Within SevenNet-l3i5 (machine-learned potential), CuAl2-type Ta2Ni is found to have a volume per atom of 16 Å³/atom. Experimentally, Ta2Ni (I4/mcm) has a volume of 15.55 Å³/atom (diffraction).
TiWN2 in R-3m (at 6 GPa) was studied in MACE-MPA-0 (machine-learned potential), where its volume per atom equals 10 Å³/atom.
Within Stillinger-Weber (force field), Cd2SSe in Pmc21 (ordering with Pmc21 symmetry, 67% of pairs unlike) is found to have a volume per atom of 26 Å³/atom.
CuCd2GaS4 in Cm was studied in WC, where its volume per atom equals 22 Å³/atom.
Within PBE+U, Co2Cr2Nb2O9 in Cc is found to have a volume per atom of 12 Å³/atom.
Fe15Co in Pm-3m was studied in DFT (PBEsol), where its volume per atom equals 11 Å³/atom.
Within DFT (PBE), SrCr2Al9 in P6/mmm is found to have a volume per atom of 18 Å³/atom.
Within r²SCAN+rVV10, w-boron monoarsenide is found to have a volume per atom of 14 Å³/atom. Experiment gives BAs (F-43m) a volume of 13.63 Å³/atom (diffraction).
SnGe2N4 in Imma (-2% (001) biaxial strain) was studied in r²SCAN+rVV10, where its volume per atom equals 11 Å³/atom.
Within DFT (PBEsol), cubic stannous telluride is found to have a volume per atom of 31 Å³/atom. Experimentally, it has a volume of 31.55 Å³/atom (diffraction).
Within r2SCAN meta-GGA, LaPt5 in P6/mmm ([1-100] axis strained uniaxially by -0.8%) is found to have a volume per atom of 19 Å³/atom. Experimentally, unstrained LaPt5 (P6/mmm) has a volume of 18.42 Å³/atom (diffraction).
Na2FeGeO4 in Pmn21 was studied in PBE+U, where its volume per atom equals 14 Å³/atom.